Computed values

MS2 gives hexagonal Ag2Pt3Sr (P6/mmm) (remark: doubtful: it includes the strain energy of another functional's geometry) an E_form of -0.36 eV per atom. LDA gives PdNiGa (P4/nmm) a cell volume per atom of 12.8 Å^3/atom. HSE06 predicts that hexagonal CN4Ti2V3 (P-6m2) has a total magnetic moment per atom of 0.13 Bohr magnetons per atom. r2SCAN gives cubic Fe3W (Pm-3m) an E_form of 0.34 eV per atom. PET-OMat-S (machine-learned potential) predicts that CuAl2AsSe2 (I-4m2) has an E_form of -0.57 eV per atom. HSE06 predicts that hexagonal CdS (cadmium(II) sulfide) (P63mc) (P = 6 GPa) has a calculated Eg (direct) of 2.408 eV. As measured, CdS (sphalerite, F-43m) at ambient pressure has a band gap of 2.42 eV (298 K). SevenNet-l3i5+D3(BJ) (machine-learned potential) predicts that rhombohedral ILiO6Sr2 (R-3) (remark: without LO-TO splitting) has a highest phonon wavenumber at q = 0 (without LO–TO splitting) of 697 cm^-1. OFR2 gives L10 IrNb a cell volume per atom of 15.6 Å^3/atom. Experiment gives it a volume of 15.65 Å³/atom (diffraction).